{"compound": "Al3B5P8", "space_group": "P3m1", "method": "PBE+D3(BJ)", "volume [Å^3/atom]": 15.3}
{"compound": "4H-zinc sulphide", "method": "Stillinger-Weber (force field)", "volume [Å^3/atom]": 19.7, "lab value": "volume = 19.81 Å³/atom (4-layer polytype, diffraction)"}